Calculated properties

| compound | space group | case | theory | result | experiment |
|---|---|---|---|---|---|
| Ca₂MnO₄ (dicalcium manganate) | Pbam, No. 55 | - | HSE06 hybrid DFT | calculated band gap 2.85 eV | - |
| CaAg₄P₂(001) surface | P4₂/mnm, No. 136 | slab thickness = 4.1 Å | optB88-vdW | ionization potential 4.54 eV | - |
| Cd₆SeTe₅ | R3, No. 146 | bismuth substituting for cadmium (site 4 of 4), 1 out of 12 | r2SCAN meta-GGA | lattice constant a 8.038 Å; lattice constant c 22.65 Å; mean distance from the doped site to its 4 nearest neighbours 3.069 Å; change in volume per atom 2.851 % | - |
| Ge₂Si₅ | I4̄m2, No. 119 | neutral missing germanium atom (site 1 of 2), supercell size: 70 atoms | WC | net spin moment of the cell 0.001 μB; largest spin moment on one atom 0.000 μB | - |
| Cd3HgTe4 | P3m1 | neutral Cd vacancy (site 3 of 3), 32-atom cell, from the pure elements | DFT (PBEsol) | formation energy 2.36 eV | - |
| Al₇PAs₆ | Cm, No. 8 | silicon substituting for phosphorus, 1 out of 5 | r2SCAN+D4 | substitution energy 2.86 eV | - |
| PbFCl-type PbFI | - | - | r2SCAN+rVV10 | lattice constant a 4.217 Å; lattice constant c 8.879 Å; density 7.428 g/cm³; mean distance to the nearest neighbour 2.819 Å; mean spacing of the layers 8.879 Å | a = 4.23, c = 8.77 Å |
| Ta2AuAl | P4/mmm | (110) surface, 6.0 Å film | DFT-LDA | work function 4.33 eV | - |
| IrBr₃ (iridium tribromide) | C2/m, No. 12 | - | rVV10 | hole mass (harmonic mean over directions) 1.378 m_e | - |
| Sn₄GeSi₇ | Cm, No. 8 | - | HSE06 hybrid DFT | density of states within about 0.4 eV of the Fermi level 0.028 states/eV per atom | - |
| VMo8 | I4/mmm | neutral Mo vacancy (next to 6 Mo and 2 V), 27-atom cell, Mo-rich | DFT (PBEsol) | formation energy 3.55 eV | - |
| MgCdZn2Te4 | I-4 | Ga substituting for Zn (site 1 of 2), 1 in 8 | DFT (PBEsol) | calculated widest gap near the Fermi level 1.021 eV; calculated gap between filled and empty levels 0.000 eV | - |